Within r2SCAN+D3(BJ), Sb2Se3S (Cm) is found to have a m_h* (harmonic average over directions) of 0.369 m_0, a maximum zone-centre phonon frequency ω_max of the modelled cell of 326.2 cm^-1 and a formation energy referenced to the C2/m phases of SbSe2 and SbS2 of -6.824 meV per atom.
C2Eu (I4/mmm) (+1% equibiaxial strain in (001)) was studied in r2SCAN (remark: without LO-TO splitting), where its highest phonon wavenumber at q = 0 (without LO–TO splitting) equals 1806 cm^-1. Experiment gives unstrained C2Eu (C2/c) a highest zone-centre phonon of 1837 cm⁻¹ (powder, Raman).